DFT results

Q: What does r2SCAN+D3(BJ)-ATM give for AlIr₂Ta₂Sb in I4̄2d, #122?
A: The volume is 18.9 Å3/atom.

Task: estimate the rVV10 result for WReNb₂Se₈ in Cm, #8.
Answer: volume 21.7 Å3/atom

Q: What does r²SCAN give for PbSrSe₂ in R3̄m, #166?
A: The volume is 30.4 Å3/atom.

Task: estimate the SevenNet-l3i5 (machine-learned potential) result for NiNbB₂ in Pnma, #62.
Answer: volume 9.7 Å3/atom

Q: What does rev-vdW-DF2 give for ordered As₂Te₀.₅S₂.₅ in Cm, #8?
A: The volume is 22.5 Å3/atom.

Q: What does SevenNet-l3i5+D3(BJ) (machine-learned potential) give for Zr₂HfY₄O₁₂ in P1̄, #2?
A: The volume is 13.3 Å3/atom.

Task: estimate the PET-OMat-S (machine-learned potential) result for Bi₃Cu₂Ag₂Sr₄As in Imm2, #44.
Answer: volume 28.4 Å3/atom

Q: What does HSE06 give for KAlTi2O6 in C2/c?
A: The volume is 14.8 Å3/atom.

Q: What does PBEsol give for GaTi₂Ge₃ in Amm2, #38?
A: The volume is 15.5 Å3/atom.

Q: What does PBEsol give for PdRuAs in F4̄3m, #216?
A: The volume is 15.6 Å3/atom.

Task: estimate the SevenNet-0 (machine-learned potential) result for ordered BiSbSe₀.₅Te₂.₅ in Imm2, #44.
Answer: volume 32.8 Å3/atom

When Ru (P63/mmc) is measured, the volume is 13.57 Å³/atom (diffraction).
Q: What does r²SCAN give for hcp Ru in P63/mmc?
A: The volume is 13.5 Å3/atom.